Simulation summary

HSE06 run on Al(CO3)(OH) [Cc, No. 9] finished: formation energy = -1.9 eV/atom
r2SCAN run on dicerium trioxide [P-3m1, No. 164] finished: largest atomic moment = 0.90 μB, magnetisation = 0.00 T
G0W0 with the Bethe-Salpeter equation (from r2SCAN) run on NaAg2TaTe4 [P-42m, No. 111] (remark: estimated for the indirect exciton, with the direct one at 1.95 eV) finished: calculated optical gap by G0W0 and the Bethe-Salpeter equation = 1.75 eV
r2SCAN+rVV10 run on SrZn2N2 [P-3m1, No. 164] finished: bulk modulus = 126 GPa
r2SCAN run on NiZnGe [Cmce, No. 64] finished: shear modulus = 35 GPa, Young's modulus = 94 GPa
r2SCAN run on GaAlSb2 [P-4m2, No. 115] finished: calculated band gap = 0.7 eV
r2SCAN run on Hf3PbC2 [P63/mmc, No. 194] finished: bulk modulus = 161 GPa
r2SCAN run on ScRh6GeP3 [P-6, No. 174] finished: volume = 14 Å³/atom
r2SCAN run on trivanadium heptaoxide [P1, No. 1] finished: volume = 13 Å³/atom
r2SCAN run on zinc telluride [F-43m, No. 216] finished: volume = 29 Å³/atom [experimental value: volume = 28.08 Å³/atom (diffraction)]
r2SCAN+rVV10 run on Nb2S [P4/nmm, No. 129] finished: density = 7.03 g/cm³, cohesive energy = 6.33 eV/atom, states at Fermi level = 0.677 per eV per atom
r2SCAN+D4 run on (HClO)(Cl2) [P21, No. 4] finished: density = 1.80 g/cm³, energy above competing phases = 119 meV/atom
optB86b-vdW run on SrPbSb2 [P4/mmm, No. 123] finished: magnetic moment = 0.0 μB/atom
derived from G0W0 with the Bethe-Salpeter equation (from r2SCAN) run on MgPH2Br [I212121, No. 24] finished: calculated mismatch between the optical gap and 4.4 eV = 0.25 eV
HSEsol run on caesium tetrachloropalladate(II) [P4/mmm, No. 123] finished: calculated least direct gap = 3.45 eV, density = 3.36 g/cm³, energy above competing phases = -43 meV/atom [experimental value: density = 3.39 g/cm³ (tetragonal)]
r2SCAN run on Tl2Fe3O3(AsO4)2 [C2, No. 5] finished: formation energy = -1.3 eV/atom
PBE run on KCrOF2 [Pmma, No. 51] finished: volume = 13 Å³/atom
r2SCAN run on Zr5MnGa3 [P63/mcm, No. 193] finished: volume = 19 Å³/atom
r2SCAN run on Ho5Ni3Be [C2/m, No. 12] finished: energy above competing phases = 29 meV/atom, states at Fermi level = 0.71 per eV per atom
r2SCAN run on CsLiCd2S3 [P2221, No. 17] finished: magnetic moment = 0.0 μB/atom
r2SCAN+U run on Ca2MgWO6 [P21/c] finished: formation energy = -3.0 eV/atom
r2SCAN run on Li2NiO3 [C2/m, No. 12] finished: volume = 8 Å³/atom
r2SCAN run on Yb2Ga [Pnma] finished: shear modulus = 22 GPa, Young's modulus = 55 GPa
r2SCAN run on Fe2BeAl [Fm-3m], no spin finished: volume = 10 Å³/atom